CHGNet 0.3.0 (machine-learned potential) run on NbPt2 (Immm), +3% uniaxial strain along [010], other dimensions held (remark: doubtful: it relaxed to a cell whose proportions differ from the given one's by over 8%) finished: softest optical mode frequency at q = 0 (negative if unstable) = -75.76 cm-1
rev-vdW-DF2 run on WC-type ruthenium monoboride, +1.2% biaxial strain in the (11-20) plane finished: softest optical mode frequency at q = 0 (negative if unstable) = 509.2 cm-1
DD-PBE0 run on BaScAgTe2Se (Cmcm) finished: calculated band-gap energy = 1.15 eV
HSE06 run on Li2GaF5 (P4/mmm) finished: softest optical mode frequency at q = 0 (negative if unstable) = -287.6 cm-1
MACE-MPA-0 (machine-learned potential) run on Ti3RuAl2 (P4/mmm) finished: formation enthalpy = -0.45 eV/atom
PBEsol run on chalcopyrite silver gallium telluride, +3% biaxial strain in the (110) plane (remark: without LO-TO splitting) finished: highest-frequency Γ mode without LO–TO splitting = 192 cm-1
AM05 run on Mg3HgTe4 (P-43m), -1.5% uniaxial strain along [001] (remark: without LO-TO splitting) finished: highest-frequency Γ mode without LO–TO splitting = 278 cm-1
optPBE-vdW run on Ba2Rh (Fm-3m) finished: formation enthalpy = -0.23 eV/atom
HSE03+SOC run on FrScO2 (P6_3/mmc) finished: atomic volume = 16.8 A^3/atom
evGW0@r2SCAN run on GaAl2As3 (C222_1), on the lattice of GaAl2P3 finished: calculated band-gap energy = 1.71 eV
mTASK run on Ca2CdO3 (Immm) (remark: doubtful) finished: hole effective mass (harmonic mean over directions) = 1.196 m₀
PBEsol run on TlMgZnBO3Br2 (R3) finished: compression modulus = 36 GPa
r2SCAN run on 15R-silicon carbide, +1.6% biaxial strain in the (11-20) plane finished: atomic volume = 10.6 A^3/atom; vs measured: unstrained SiC (P3m1): volume 10.34 Å³/atom (diffraction)
r2SCAN run on HfSi2GeO8 (Immm) finished: hole effective mass (harmonic mean over directions) = 1.555 m₀
HSE06 run on Ba2SrMg (P4/mmm) finished: DOS near EF (about ±0.2 eV) = 1.091 states/eV per atom, average band velocity magnitude at EF = 2.209 10⁵ m/s
r2SCAN run on RuSi (P21/c) finished: average Ru-site bond length (13 nearest neighbors) = 2.694 Å
r2SCAN run on YAgSeS (Cm) (remark: doubtful) finished: electron effective mass = 0.79 m₀
PBEsol run on La4Hg3Zn (P4/mmm), at 8 GPa finished: atomic volume = 24.5 A^3/atom
PBEsol+D3(BJ) run on AlInTe2 (P4/mmm) finished: atomic volume = 25.8 A^3/atom
PET-MAD-S 1.6 (machine-learned potential) run on Cs2MgPbCl6 (Fm-3m) finished: modulus of rigidity (Hill average) = 14.69 GPa, VRH Young's modulus = 37.81 GPa, second-order elastic constant C11 = 58.49 GPa, second-order elastic constant C12 = 15.21 GPa, second-order elastic constant C44 = 11.28 GPa, Poisson's ratio (Hill) = 0.287
PET-OMAD-S (machine-learned potential) run on Ga5PAsSb3 (R3m) finished: softest optical mode frequency at q = 0 (negative if unstable) = 33.75 cm-1
r2SCAN run on antifluorite magnesium silicide finished: atomic volume = 21.1 A^3/atom; vs measured: volume 21.34 Å³/atom (diffraction)
r2SCAN run on La4N3 (Pm-3m) finished: density = 6.766 g cm⁻³, mean nearest-neighbour distance = 2.637 Å, lattice parameter a = 5.274 Å, average first-shell bond length around the La site = 2.637 Å
HSE06 run on L12 ZrPt3 (Pm-3m) finished: softest optical mode frequency at q = 0 (negative if unstable) = 115.8 cm-1
PBEsol run on Ag2SnSeTe2 (Cmc2_1) (remark: without LO-TO splitting) finished: highest-frequency Γ mode without LO–TO splitting = 193 cm-1
LAK run on Zr2NbMo3 (R-3m) finished: calculated band-gap energy = 0.00 eV
PBEsol run on HfTiMo2 (P4/mmm) (remark: doubtful) finished: intrinsic resistivity at 300 K = 43.7 uOhm cm
PBEsol run on NaBGeO4 (I-4) finished: static dielectric constant κ = 6.4
HSE06+D3 run on GaPSe4 (P-42c) (remark: without LO-TO splitting) finished: highest-frequency Γ mode without LO–TO splitting = 465 cm-1
PBEsol run on Lu3Zr2N4 (P-3m1), on the lattice of Y3Zr2N4 finished: calculated band-gap energy = 0.00 eV
HSE12 run on SrBi2HfO6 (R3), at 6 GPa finished: calculated band-gap energy = 4.55 eV
r2SCAN run on Ir3NiSi2 (P-4m2) finished: atomic volume = 14.2 A^3/atom